Simulation summary

compound & symmetry & system & method & cell volume per atom [Å3/atom] & measured \\
\hline
omega-phase Ti & - & under biaxial strain of -0.8% in the (11$\bar{2}$0) plane & GFN1-xTB (tight binding) & 18 & unstrained Ti (P63/mmc): volume = 17.66 Å³/atom (diffraction) \\
ordered Mg$_{0.8}$Hg$_{0.2}$Te & Imm2, #44 & - & PET-MAD-S 1.6+D3(BJ) (machine-learned potential) & 33 & - \\
WZrN$_{2}$ & P$\bar{6}$, #174 & under biaxial strain of -1% in the (0001) plane & PBEsol & 11 & - \\
Pb2GeSn & P3m1 & - & PBEsol & 33 & - \\
NaCsTe & P4/nmm, #129 & - & PBE & 41 & - \\
Sn$_{2}$CdAg$_{5}$ & Pmm2, #25 & under uniaxial strain of -1% in the [100] direction & PBEsol & 19 & - \\
La2ScTiO6 & P4/mmm & at 2 GPa & PET-OMat-S (machine-learned potential) & 13 & - \\
Cd$_{2}$Sn$_{2}$SSe$_{3}$ & Pm, #6 & at 2 GPa & rev-vdW-DF2 & 24 & - \\
ZnPb$_{3}$S$_{4}$ & R$\bar{3}$m, #166 & at 2 GPa & PBEsol & 22 & - \\
Sn$_{2}$TiSiO$_{8}$ & P$\bar{1}$, #2 & - & rigid-ion Morse (force field) & 11 & - \\
MoTiS$_{4}$ & P$\bar{6}$m2, #187 & under uniaxial strain of -0.5% in the [1$\bar{1}$00] direction & rev-vdW-DF2 & 18 & - \\
ordered HgS$_{0.625}$Se$_{0.375}$ & P3m1, #156 & under uniaxial strain of +0.8% in the [0001] direction & PBEsol & 27 & - \\